compound  symmetry  system  experiment  method  remark  highest zone-center phonon [cm⁻¹]
Sr2CoNbO6  Fm-3m  -  -  PET-MAD-S 1.6 (machine-learned potential)  without LO-TO splitting  824
SrAu2F12  P-4m2  -  -  PET-MAD-S 1.6+D3(BJ) (machine-learned potential)  without LO-TO splitting  648
B2 Ni3 Pd1  Fmm2  -  -  MACE-MPA-0 (machine-learned potential)  without LO-TO splitting  455
Ga2 La1 Lu1 Ni4  P-6m2  -  -  hybrid DFT (HSE06)  without LO-TO splitting  237
C1 Co2 Rh1 Zn1  P4/mmm  -  -  SevenNet-0 (machine-learned potential)  without LO-TO splitting  580
Co1 Fe3 S6  R-3  -  -  PET-OMat-S (machine-learned potential)  without LO-TO splitting  339
Co2 P2 Y1  P4/nmm  -  -  PET-OMat-S (machine-learned potential)  without LO-TO splitting  404
C2 V2 Zr1  Immm  -  -  MACE-MPA-0 (machine-learned potential)  without LO-TO splitting  592
Br6 Ca1 Ni1  R-3  -  -  PET-OMAD-S (machine-learned potential)  without LO-TO splitting  273
Hf3V4N7  C2/m  -  -  DFT (PBEsol)  without LO-TO splitting  734
Al5 Bi3 P2  Imm2  -  -  MACE-MPA-0 (machine-learned potential)  without LO-TO splitting  371
Ag1 Al1 Sc1 Zn1  F-43m  -  -  DFT (PBEsol)  without LO-TO splitting  241
Ag2 Ge1 Sn3 Te6  C2/m  -  -  PET-OMAD-S (machine-learned potential)  without LO-TO splitting  142
tetragonal cesium superoxide  I4/mmm  (001) in-plane biaxial strain of +1.2%  unstrained CsO2 (I4/mmm): highest zone-centre phonon = 1137 cm⁻¹ (300 K, Raman)  optB88-vdW  without LO-TO splitting  1112
Ba2 O1 S3 Ti1  Immm  -  -  DFT (PBEsol)  without LO-TO splitting  335
Ca8 Ni3 Pb1  Pm  -  -  PET-OMat-S (machine-learned potential)  without LO-TO splitting  223
Pd3 Y2 Zn1  P4/mmm  -  -  hybrid DFT (HSE06)  without LO-TO splitting  181
Cd1 N3  P21/c  -  -  PET-OMat-S+D3(BJ) (machine-learned potential)  without LO-TO splitting  2277
Al2 Mo3 Nb3  Immm  -  -  MACE-MPA-0 (machine-learned potential)  without LO-TO splitting  300
Au2 La1 O4 Sc1  C2/m  -  -  SevenNet-l3i5 (machine-learned potential)  without LO-TO splitting  612
Bi1 O6 Sr2 Ta1  Fm-3m  -  -  SevenNet-l3i5 (machine-learned potential)  without LO-TO splitting  801
Al5Te6  C2/m  -  -  hybrid DFT (HSE06)  without LO-TO splitting  302
Hg3 Mg2 Te5  I-4m2  -  -  DFT (PBEsol)  without LO-TO splitting  269
Mn2 Ni1 O6 Ti1  R3  -  -  DFT (r2SCAN)  without LO-TO splitting  670
CdBiI  P21/m  -  -  rVV10  without LO-TO splitting  151
CuHf  Pm-3m  -  -  DFT-LDA  without LO-TO splitting  161
ZrTa2SiC4  P3m1  -  -  HISS  without LO-TO splitting  752
TiFe2Al  P4/mmm  -  -  DFT (PBEsol)  without LO-TO splitting  365
Be1 P1 Sb1 Sn1  Cc  -  -  hybrid DFT (HSE06)  without LO-TO splitting  574
Ni1 V1  Pmma  -  -  DFT (PBEsol)  without LO-TO splitting  308
Cs1 Mn2 Rb3 Sb4  Amm2  -  -  MACE-MPA-0 (machine-learned potential)  without LO-TO splitting  206
CH6BF4N3  R3m  at 2 GPa  -  rVV10  without LO-TO splitting  3524